chalcopyrite copper indium sulfide (space group I-42d) by DFT (r2SCAN) -> formation energy per atom -0.65 eV atom⁻¹ [experiment: formation enthalpy -222 kJ/mol (give or take 0.034, from 902 to 1,110 K, by Knudsen-cell mass spectrometry)]
SiSbTe3 (space group R-3), 2D sheet, 1L by r²SCAN+rVV10 -> formation energy per atom -0.06 eV atom⁻¹
cesium magnesium bromide (CsMgBr3) (space group P63/mmc) by DFT (PBEsol) -> formation energy per atom -1.81 eV atom⁻¹
SnMoSe4 (space group Cm), sheet, 1 layer by hybrid DFT (HSE06) (remark: doubtful: it includes the strain energy of another functional's geometry) -> formation energy per atom -0.24 eV atom⁻¹